According to DFT-r2SCAN, Ag2V (space group #71) (remark: not the ground state; doubtful; without LO-TO splitting) has a highest phonon wavenumber at q = 0 (without LO–TO splitting) of 202 cm⁻¹.
According to PET-OMat-S (machine-learned potential), Cu2V (space group #71) (remark: without LO-TO splitting) has a highest phonon wavenumber at q = 0 (without LO–TO splitting) of 263 cm⁻¹.
According to PET-OMat-S (machine-learned potential), ZnCuZr6 (space group #200) (remark: without LO-TO splitting) has a highest phonon wavenumber at q = 0 (without LO–TO splitting) of 227 cm⁻¹.
At the r2SCAN+D3(BJ) level, C2H2BClF3N (space group #2) (P = 1.5 GPa) (remark: without LO-TO splitting) shows a highest phonon wavenumber at q = 0 (without LO–TO splitting) of 3166 cm⁻¹.
According to DFT-r2SCAN, Hg3Pb2Te5 (space group #119) (remark: without LO-TO splitting) has a highest phonon wavenumber at q = 0 (without LO–TO splitting) of 130 cm⁻¹.
According to PET-OMat-S+D3(BJ) (machine-learned potential), Ga2CaSSe3 (space group #1) (remark: without LO-TO splitting) has a highest phonon wavenumber at q = 0 (without LO–TO splitting) of 350 cm⁻¹.
According to PET-OMat-S (machine-learned potential), TiV6Mn2 (space group C2/m) (remark: without LO-TO splitting) has a highest phonon wavenumber at q = 0 (without LO–TO splitting) of 310 cm⁻¹.
At the PET-OMat-S (machine-learned potential) level, CuHgBeSe3 (space group #44) (remark: without LO-TO splitting) shows a highest phonon wavenumber at q = 0 (without LO–TO splitting) of 473 cm⁻¹.
According to DFT-PBEsol, Sn4CuAgNi2 (space group #164) (remark: without LO-TO splitting) has a highest phonon wavenumber at q = 0 (without LO–TO splitting) of 237 cm⁻¹.
According to GFN1-xTB (tight binding), Al2In2BP5 (space group #8) (remark: without LO-TO splitting) has a highest phonon wavenumber at q = 0 (without LO–TO splitting) of 603 cm⁻¹.
According to MACE-MPA-0 (machine-learned potential), Cu2Au3 (space group #166) (remark: without LO-TO splitting) has a highest phonon wavenumber at q = 0 (without LO–TO splitting) of 219 cm⁻¹.
According to DFT-HSE06, AlZnSc2 (space group #123) (remark: without LO-TO splitting) has a highest phonon wavenumber at q = 0 (without LO–TO splitting) of 278 cm⁻¹.
At the PET-OMat-S (machine-learned potential) level, Ir2Co5 (space group #12) (remark: without LO-TO splitting) shows a highest phonon wavenumber at q = 0 (without LO–TO splitting) of 238 cm⁻¹.
At the DFT-PBEsol level, double perovskite Ba2CdWO6 (space group Fm-3m) (remark: without LO-TO splitting) shows a highest phonon wavenumber at q = 0 (without LO–TO splitting) of 839 cm⁻¹. When it is measured, the highest zone-centre phonon is 845 cm⁻¹ (powder, Raman).
At the PET-OMat-S (machine-learned potential) level, GeSb2S2Te2 (space group #25) (remark: without LO-TO splitting) shows a highest phonon wavenumber at q = 0 (without LO–TO splitting) of 333 cm⁻¹.
According to MACE-MPA-0 (machine-learned potential), MoCs2OCl5 (space group #107) (remark: without LO-TO splitting) has a highest phonon wavenumber at q = 0 (without LO–TO splitting) of 885 cm⁻¹.